Task: estimate the DFT-r2SCAN result for Co9SmSi4 in I4/mcm, tetragonal.
Answer: volume 12.2 Å^3/atom
As measured, Co9SmSi4 (I4/mcm) has a volume of 12.45 Å³/atom (diffraction).